TiPdGe in F-43m was studied in DFT-LDA, where its me* equals 1.14 m0. HfN in P63/mmc was studied in r²SCAN, where its lowest zone-centre optic mode frequency (negative when imaginary) equals 127.1 cm⁻¹, its e-ph resistivity at 300 K (I ∥ ab) equals 32.05 μΩ-cm, its ρc (phonon-limited, 300 K) equals 8.860 μΩ-cm, its λ equals 0.428 and its electron mean free path (EMFP) at 300 K equals 8.401 nm. In the lab, HfN (rock-salt, Fm-3m) shows a resistivity of 33 μΩ cm (bulk, approximate). tetragonal lead titanium oxide in No. 99 (biaxial ε∥ = -1%, (001) plane) was studied in SevenNet-l3i5+D3(BJ) (machine-learned potential), where its cell volume per atom equals 13 A^3/atom. In experiments on unstrained PbTiO3 (P4mm), the volume is 12.67 Å³/atom (158 K, diffraction). rock-salt lead(II) selenide in No. 225 (uniaxial [001] strain of +3%) was studied in HSE06@PBE, where its theoretical E_gap equals 0.6 eV. In the lab, unstrained PbSe (cubic, Fm-3m) shows a band gap of 0.27 eV (300 K). nickel monoboride in No. 63 (biaxial ε∥ = +1%, (001) plane) was studied in r²SCAN, where its density of electronic states g(E) within roughly 0.2 eV on either side of the Fermi level equals 0.275 states/eV per atom, its mean Fermi speed equals 4.751 10⁵ m/s, its Drude plasma energy ħω_p averaged over directions equals 5.037 eV, its mean ρ0 × λ over crystal directions equals 10.94 10⁻¹⁶ Ω m², its energy relative to the unstrained structure equals 2.260 meV atom⁻¹ and its avg. in-plane stress (+ = tension) equals 4.536 GPa. gamma-TiAl in P4/mmm (at 5 GPa) was studied in DFT-LDA, where its lowest zone-centre optic mode frequency (negative when imaginary) equals 286.2 cm⁻¹. C₂HfNb in No. 123 (1:1 superlattice) was studied in rev-vdW-DF2, where its Hill-averaged shear modulus GH equals 205.5 GPa, its E_VRH equals 493.8 GPa, its Poisson's ratio (Voigt–Reuss–Hill average) equals 0.201, its longitudinal wave speed cL in a polycrystal equals 7.273 km/s, its polycrystalline transverse sound velocity equals 4.448 km/s and its ΘD (elastic) equals 642.1 K. Within PBE+D3(BJ), wurtzite carborundum (-2.25% (101̄0) biaxial strain, out-of-plane dimension fixed) is found to have an energy relative to the unstrained structure of 20.07 meV atom⁻¹ and an avg. in-plane stress (+ = tension) of -14.35 GPa. ZnO in F-43m (-3% uniaxial strain along [111]) was studied in GGA-PBEsol, where its longitudinal wave speed cL in a polycrystal equals 5.916 km/s, its polycrystalline transverse sound velocity equals 2.546 km/s and its ΘD (elastic) equals 377.9 K. Experimentally, unstrained ZnO (P63mc) has a transverse speed of sound of 3 km/s. Experimentally, unstrained ZnO (wurtzite, P63mc) has a Debye temperature of 416 K (extrapolated to 0 K). Experimentally, unstrained ZnO (zincite, P63mc) has a longitudinal speed of sound of 6.4 km/s. Within PET-OMAD-S (machine-learned potential), ordered GaSb₀.₅P₀.₅ in No. 115 is found to have a Hill-averaged shear modulus GH of 34.32 GPa, an E_VRH of 86.70 GPa, a Γ-point frequency of the computational cell's topmost phonon branch of 320.0 cm⁻¹, an alloy formation enthalpy from the F4̄3m parent compounds GaSb and GaP of 59.67 meV atom⁻¹, a Poisson's ratio (Voigt–Reuss–Hill average) of 0.263 and a longitudinal wave speed cL in a polycrystal of 4.597 km/s. Within r²SCAN, Nb2WCN2 in P-6m2 is found to have a theoretical E_gap of 0.0 eV. Al₃Cu₂Ir in No. 123 was studied in DFT-LDA, where its cell volume per atom equals 13 A^3/atom.